Simulation summary

We ran PET-MAD-S 1.6 (machine-learned potential) on hexagonal WC in P-6m2 (+3% biaxial strain in the (11-20) plane) and found that its volume is 11.0 A^3/atom. Experiment gives unstrained WC (P-6m2) a volume of 10.38 Å³/atom (diffraction).